DFT results

r²SCAN gives Cr3B4 in Immm (at 12 GPa) a longest distance from B to its first shell of neighbours of 1.732 Å and a change in volume of -3.426 %.
r²SCAN gives Rh$_4$Pt$_6$Ni$_2$CuAu$_3$ in P1 a density of states within about 0.4 eV of the Fermi level of 0.923 states/eV per atom, a spin polarisation near the Fermi level of -17.24 % and a largest spin moment on one atom of 1.014 μB.
r²SCAN gives Hg$_4$Ag in I4/m an energy of formation of 0.09 eV per atom.
r2SCAN+rVV10 gives SnC$_2$O$_4$ in C2/c (ε$_{biax}$ = -1.5% in the (001) plane, all other strains zero) (remark: doubtful: the result may have an error that comes from the set-up or the analysis) a mean electron mass of 5.05 electron masses.
PET-OMat-S (machine-learned potential) gives RuCo$_2$CuAl$_4$ in I4/mmm a bulk modulus of 165 GPa.
PBEsol0 gives ordered Ga$_{0.5}$Al$_{0.5}$Te$_{0.375}$Se$_{0.125}$S$_{0.5}$ in P3m1 a theoretical smallest direct gap of 2.405 eV.
PBEsol gives Cr$_5$Al$_2$CN$_2$ in R-3m (FM ordering) a density of states within about 0.4 eV of the Fermi level of 0.842 states/eV per atom, a spin polarisation near the Fermi level of 29.90 % and a largest spin moment on one atom of 1.931 μB.
r2SCAN+D3(BJ) predicts that C$_4$H$_4$Cl$_2$HgN$_2$O in P2$_1$/c (pressure: 1.5 GPa) (remark: doubtful) has a hole mass (harmonic mean over directions) of 8.092 m_e.
MACE-MPA-0 (machine-learned potential) gives Pb$_7$Sn$_2$ in P-31m an energy of formation of 0.01 eV per atom.
AM05 predicts that antifluorite Rb2O in Fm-3m has a Poisson's ratio (Hill average) of 0.339, a longitudinal speed of sound in a polycrystal of 2.998 km/s, a transverse speed of sound in a polycrystal of 1.480 km/s and an elastic Debye temperature of 167.2 K.
PET-OMat-S (machine-learned potential) predicts that GeSn$_2$Se$_2$Te in Fmm2 has a volume of 27.9 Å³ per atom.
r²SCAN gives TlFeCl6 in R-3 (remark: doubtful) a mean electron mass of 1.23 electron masses.
PBEsol gives HfNbCPb in P-3m1 a density of states within about 0.2 eV of the Fermi level of 0.414 states/eV per atom.
TPSS predicts that MgCdAgInS$_4$ in Cm has a volume of 24.8 Å³ per atom.
HSE06+BSE predicts that CH8N4O4Te in P-1 (+2% biaxial strain in the (100) plane) has a binding energy of the lowest direct exciton of 2.063 eV and an energy of the lowest bright exciton of 3.413 eV.
PBEsol gives Zr$_2$CdN in Cmcm (keeping the Zr$_2$ZnN lattice) a density of states within about 0.2 eV of the Fermi level of 0.486 states/eV per atom, a shear modulus (Hill average) of 94.16 GPa, a Young's modulus (Hill average) of 245.2 GPa, a Poisson's ratio (Hill average) of 0.302, a longitudinal speed of sound in a polycrystal of 6.277 km/s and a transverse speed of sound in a polycrystal of 3.342 km/s.
rVV10 gives C$_5$H$_5$FAtN in P2$_1$/m a lowest optical phonon at the zone centre (negative if imaginary) of 25.37 cm⁻¹.
r2SCAN+rVV10 predicts that InSnCrCl6 in P3 has an elastic constant C33 of 29.66 GPa, an elastic constant C44 of 2.50 GPa, a largest spin moment on one atom of 2.771 μB and a Poisson's ratio (Hill average) of 0.351.
PET-OMat-S+D3(BJ) (machine-learned potential) predicts that Se in C2/c (biaxially strained by +1% in the (001) plane) has a volume of 28.5 Å³ per atom. Measurements on unstrained Se (P21/c) find a volume of 29.25 Å³/atom (150 K, diffraction).
r2SCAN+D3(BJ) gives MgGeO$_3$ in P2$_1$/m (pressure: 1 GPa) a volume of 11.7 Å³ per atom. In the lab, MgGeO3 (C2/c) at ambient pressure shows a volume of 10.88 Å³/atom (293 K, diffraction).
r²SCAN predicts that Zr$_2$CoNiSi$_2$ in C2/m has a mean distance from the Ni site to its 10 nearest neighbours of 2.636 Å.
MACE-MPA-0 (machine-learned potential) gives Co$_3$Cu$_5$ in P4/mmm an energy of formation of 0.14 eV per atom.
PET-OMAD-S (machine-learned potential) predicts that AlHfN3Nb in P-3m1 (P-3m1-ordered, unlike-pair fraction 33%) has a shear modulus (Hill average) of 147.0 GPa, a Young's modulus (Hill average) of 371.9 GPa, a highest zone-centre vibration of the computed cell of 691.4 cm⁻¹, an energy relative to the P3m1 order of 21.17 meV/atom, a Poisson's ratio (Hill average) of 0.265 and a longitudinal speed of sound in a polycrystal of 7.037 km/s.
LDA gives ordered Ba$_{0.5}$Sr$_{0.5}$PbSe$_2$ in P2/m a hole mass (harmonic mean over directions) of 0.291 m_e.
AM05 predicts that Ba$_2$LiAuIn$_4$ in Amm2 (remark: doubtful: it includes the strain energy of another functional's geometry) has an energy of formation of -0.46 eV per atom.
r²SCAN predicts that KNiSbBr$_2$Cl$_4$ in C2 has a volume of 30.2 Å³ per atom.
r²SCAN gives MgZn$_5$Se$_2$Te$_4$ in P3m1 a mean electron mass of 0.15 electron masses.
HSE06 gives alpha-MnSO$_4$ (shear strain of +4.5% between the [010] and [100] directions) a largest spin moment on one atom of 4.237 μB. In the lab, unstrained MnSO4 (Cmcm) shows an ordered moment of 4.8 μB (for Mn, 4.2 K, neutron powder diffraction).
TM predicts that Ta$_2$W$_4$C$_3$N$_3$ in P3m1 has a volume of 10.6 Å³ per atom.
PET-OMat-S+D3(BJ) (machine-learned potential) predicts that KAuCdS$_2$ in P2/c (under uniaxial strain of -0.5% in the [100] direction) has a volume of 25.3 Å³ per atom.
rev-vdW-DF2 gives La$_2$Ir$_3$CuGa$_4$ in P-4m2 (biaxially strained by +2% in the (110) plane) a density of states within about 0.2 eV of the Fermi level of 0.693 states/eV per atom.
HISS gives PtTi in C2/m a density of states within about 0.4 eV of the Fermi level of 0.702 states/eV per atom.